DFT results

formula	symmetry	system	method	remark	result	measured
cubic perovskite KNiF3	-	-	HSEsol	-	computed least direct gap 5.99 eV	band gap 6.2 eV (cubic perovskite, approximate value)
α-quartz GeO2	No. 152	-	r²SCAN+D4	-	lattice constant a 4.947 Å; lattice constant c 5.656 Å	a = 4.97, c = 5.65 Å (low-quartz structure, hexagonal)
defect chalcopyrite HgGa2Se4	-	on the r2SCAN+rVV10 structure	DD-r²SCANH with spin-orbit coupling	-	computed least direct gap 1.98 eV	smallest direct gap 1.95 eV (thiogallate, 300 K, optical)
claudetite (As2O3)	-	-	vdW-DF-cx	-	lattice constant a 4.505 Å; lattice constant b 12.731 Å; lattice constant c 6.717 Å; cell angle β 126.88 degrees	a = 4.546, b = 13.001 Å (X-ray diffraction, on the paper's own axes)
NaSmP2S6	P21/c	-	PBE	-	formation energy -0.93 eV per atom	-
rock-salt CoO	-	-	HSEsol	-	highest phonon at Γ with LO-TO splitting 584 cm⁻¹; LO phonon at Γ 584 cm⁻¹	zone-centre LO phonon 542 cm⁻¹ (NaCl structure)
hcp Tc	No. 194	-	HSE06	-	bulk modulus 343 GPa	bulk modulus 281 GPa
3C-Ag	-	-	PBEsol, at 300 K with vibrations, on the crystal relaxed again in that	-	volume 16.9 Å³ per atom	volume 16.87 Å³/atom (diffraction)
Gd-Rh compound GdRh	No. 221	-	HSE06	-	spin moment of Gd 7.12 μB; spin moment of Rh 0.50 μB	-
rhombohedral Bi2Te3	No. 166	-	r²SCAN-L	-	computed least direct gap 0.96 eV	smallest direct gap 0.18 eV
BaCuB2O5	No. 5	-	B3LYP	-	lattice constant a 6.513 Å; lattice constant b 9.264 Å; lattice constant c 4.128 Å; cell angle β 96.38 degrees	a = 6.485, b = 9.165, c = 3.971 Å (on the paper's own axes)
bismuth magnesium vanadium oxide BiMg2VO6	No. 62	-	PBE+D3	of the electrons alone, at long wavelengths	refractive index 2.01; birefringence 0.157	-